First-principles data

## hexagonal RbAu4Cd6 in P-6m2, No. 187
PET-OMat-S (machine-learned potential) results
remark: without LO-TO splitting
top optical phonon: 121 cm⁻¹

## Li2SrV2O7 in Cmcm
PBE+U results
lattice constant a: 17.60 Å
lattice constant b: 5.400 Å
lattice constant c: 5.399 Å

## orthorhombic InGa2N3 in Imm2, No. 44
PET-OMAD-S (machine-learned potential) results
volume: 13 Å³ per atom

## antifluorite Li2S in Fm-3m, No. 225, +3.6% (110) biaxial strain
PBE results
energy relative to the unstrained cell: 10.44 meV/atom
mean in-plane stress, positive in tension: 2.992 GPa

## monoclinic Ba4Fe6ReO16 in C2, No. 5
PBE+U results
energy of formation: -2.3 eV per atom

## hexagonal NbMoS2Se2 in P-6m2, No. 187, -1.5% (0001) biaxial strain
GFN1-xTB (tight binding) results
density of states within about 0.2 eV of the Fermi level: 0.857 states/eV per atom
energy relative to the unstrained cell: 3.684 meV/atom
mean in-plane stress, positive in tension: -2.388 GPa

## BaMgC2O6 in R-3m, started as R-3m
PBE results
volume: 13 Å³ per atom
experiment: volume = 12.21 Å³/atom (diffraction)

## orthorhombic NbIr in Pmma, No. 51
PBE results
energy of formation: -0.5 eV per atom

## hexagonal VReTe4 in P-6m2, No. 187, under an applied pressure of 0.5 GPa
rVV10 results
volume: 26 Å³ per atom

## monoclinic BaBiO3 in C2/m, +3% biaxial strain in the (100) plane
PBE results
volume: 18 Å³ per atom
experiment: unstrained BaBiO3 (C2/m): volume = 16.35 Å³/atom (diffraction)

## rhombohedral BaNb3O6 in R3m, No. 160, uniaxial [0001] strain of -0.5%
PET-OMat-S (machine-learned potential) results
volume: 13 Å³ per atom
experiment: unstrained BaNb3O6 (R3m): volume = 13.19 Å³/atom (diffraction)

## Ta3AlC2 MAX phase, uniaxial [0001] strain of -2.25%
SevenNet-l3i5 (machine-learned potential) results
energy relative to the unstrained cell: 3.915 meV/atom
uniaxial stress, positive in tension: -4.071 GPa

## B2 RuAl in Pm-3m, on the lattice of RuGa
PBE results
mean distance to the nearest neighbour: 2.624 Å
mean distance from the Al site to its 8 nearest neighbours: 2.624 Å

## RuCoPtSi6 in I4mm
PBEsol results
energy of formation: -0.5 eV per atom

## orthorhombic Fe4Pt3Pd in Cmmm, No. 65, +1% (010) biaxial strain
r2SCAN results
calculated band gap: 0.0 eV

## monoclinic Sn4Si4C5Ge3 in Pm, No. 6, -0.75% (100) biaxial strain
PBEsol results
calculated band gap: 0.0 eV